Computed values

1. Ta3NbO10 [Cm]: PET-OMat-S+D3(BJ) (machine-learned potential) average volume per atom 14 Å³/atom
2. LaCo2B2 [I4/mmm], -1.5% uniaxial strain along [001]: r2SCAN average volume per atom 13 Å³/atom
3. CoCu2Al4 [C2/m]: EAM (force field) (remark: doubtful: it relaxed to a cell whose proportions differ from the given one's by over 8%) average volume per atom 15 Å³/atom
4. CuAlSiTe4 [I-4], (001) biaxial strain, ε = -3%: PET-OMAD-S (machine-learned potential) average volume per atom 28 Å³/atom
5. Mg5NiIn [P4/mmm]: GAM average volume per atom 21 Å³/atom
6. Ag2AlO4 [I41/a]: MACE-MPA-0 (machine-learned potential) average volume per atom 11 Å³/atom
7. BaPtIrSi2 [I-4m2]: PBEsol average volume per atom 20 Å³/atom
8. PtPdGe2 [Pmn21]: PET-OMat-S (machine-learned potential) average volume per atom 17 Å³/atom
9. VFeRhPt [Pmmm], P = 6 GPa: LAK (remark: doubtful) average volume per atom 14 Å³/atom
10. Hf5Te6Se2 [C2/m]: MACE-MPA-0 (machine-learned potential) average volume per atom 28 Å³/atom
11. Hg2ZnSeTe2 [P3m1]: PET-OMat-S (machine-learned potential) average volume per atom 32 Å³/atom
12. NbRh2Co [P4/mmm]: r2SCAN average volume per atom 14 Å³/atom
13. Pb2Cd2SnS5 [I4mm], (110) biaxial strain, ε = -0.5%: r2SCAN average volume per atom 24 Å³/atom
14. ZnGeH6 [R-3]: r²SCAN+D3(BJ) average volume per atom 10 Å³/atom
15. Y2Ga4AlInN8 [Amm2]: PET-OMat-S (machine-learned potential) average volume per atom 14 Å³/atom
16. ilmenite-type lithium metaniobate: HSE06 average volume per atom 11 Å³/atom [experiment: volume = 11.26 Å³/atom (diffraction)]